DFT results

| Compound | Space group | System | Theory | Result | measured |
|---|---|---|---|---|---|
| K2CuAgHf2S6 | Amm2 | - | r²SCAN | lattice parameter a 9.902 Å; b 3.757 Å; unit cell dimension c 14.20 Å; volumetric mass density 5.025 g cm⁻³; average nearest-neighbor distance 2.535 Å | - |
| Pd2AsTe3 | P-3m1 | - | DFT-LDA | theoretical energy gap 0.0 eV | - |
| BiPO4 | I41/a | - | CHGNet 0.3.0 (machine-learned potential) | atomic volume 12 Å³/atom | BiPO4 (P21/m): volume 13.44 Å³/atom (diffraction) |
| AuIn2SnBi | P3m1 | - | r²SCAN | formation enthalpy 0.0 eV/atom | - |
| LiBa2O6Br | Fm-3m | - | DFT-LDA | formation enthalpy -1.9 eV/atom | - |
| VTiTaB3 | Imm2 | on the lattice of VTiTaC3 | rev-vdW-DF2 | DOS near E_F (about ±0.2 eV) 0.257 states/eV per atom | - |
| Ba2GaO3Br | P4/nmm | - | HSE | theoretical energy gap 3.3 eV | - |
| SrTa2O6 | C2/m | - | GGA-PBEsol | harmonic mean of the directional hole effective masses 1.177 m_0 | - |